DFT results

At the r2SCAN+rVV10 level, Sc₂Fe₂Ge₃ (space group Cmcm, orthorhombic) (remark: doubtful: it includes the strain energy of another functional's geometry) shows an enthalpy of formation of -0.51 eV/atom.

At the DFT (PBEsol) level, NiPt₅Cu₄ (space group P4/mmm, tetragonal) (remark: without LO-TO splitting) shows a highest optical phonon frequency at Γ of 249 cm-1.

According to hybrid DFT (HSE06), ZnAl₄Sb₄Te (space group R3m, rhombohedral) has a theoretical E_g^dir of 1.876 eV.

At the DFT (LDA) level, Co2VSi2 (space group I4/mmm) shows an elastic stiffness constant C33 of 377.3 GPa, an elastic stiffness constant C44 of 64.88 GPa, a ν_VRH of 0.325, a polycrystalline P-wave velocity of 7.156 km s⁻¹, a shear sound speed (polycrystalline) of 3.641 km s⁻¹ and a Debye temperature from elastic constants of 534.7 K.

According to DFT (PBEsol), CoCuNi₄Al₈ (space group P2/m, monoclinic) has an enthalpy of formation of -0.55 eV/atom.

At the GW (G0W0@HSE06) level, B-Ta₂O₅ (space group C2/c, monoclinic) shows a theoretical E_g^dir of 5.294 eV. When Ta2O5 (Amm2) is measured, the band gap is 4.0 eV (powder, diffuse reflectance).

According to DFT (PBEsol), GeP₂ (space group Pa-3, cubic) has an average DOS within approximately ±0.4 eV of the Fermi level of 0.250 states/eV per atom.

At the DFT (r2SCAN) level, TiMnO₃-II (-1.6% biaxial strain in the (0001) plane) shows a largest local spin magnetic moment μ_spin of 4.397 Bohr magnetons and a mean in-plane stress (negative in compression) of -5.808 GPa. In experiments on unstrained TiMnO3 (R3c), the ordered moment is 3.9 μB (for Mn, 2 K, neutron diffraction).

According to GFN1-xTB (tight binding), Al4InGaP4As2 (space group Cm) (+4.5% uniaxial strain along [001]) has an energy relative to the unstrained structure of 11.37 meV atom⁻¹ and an applied uniaxial stress (σ > 0 for tension) of 3.693 GPa.

At the hybrid DFT (HSE06) level, MnAl6Sn2 (space group P-62m) (remark: doubtful) shows an enthalpy of formation of 0.14 eV/atom.

At the r2SCAN+D3(BJ) level, Ga₇AlSe₅S₃ (space group P3m1, trigonal) (+2.25% biaxial strain in the (0001) plane) shows an energy relative to the unstrained structure of 9.050 meV atom⁻¹ and a mean in-plane stress (negative in compression) of 2.763 GPa.

According to DFT (r2SCAN), TiPt₅P (space group P4/mmm, tetragonal) (+1% biaxial strain in the (001) plane) has a strain perpendicular to the (001) plane of -1.099 %.

At the v2-sregTM level, NbMo₂S₃Se₃ (space group P3m1, trigonal) shows an average DOS within approximately ±0.2 eV of the Fermi level of 0.313 states/eV per atom.

At the r2SCAN+D3(BJ) level, TiPt₂S₃Se₃ (space group P3m1, trigonal) shows an enthalpy of formation of -0.78 eV/atom.

At the DFT (PBEsol) level, YScO₃ (space group Pnma, orthorhombic) (+0.5% uniaxial strain along [100]) shows a cell volume per atom of 12.1 Å³ per atom.

At the DFT (r2SCAN) level, WSiO4 (space group Pmm2) (Pmm2 order with 40% unlike pairs) shows a density of 7.789 g/cc, a mean nearest-neighbour distance of 1.830 angstrom, a lattice parameter a of 6.475 angstrom, a lattice parameter b of 6.672 angstrom and a unit-cell parameter c of 5.447 angstrom.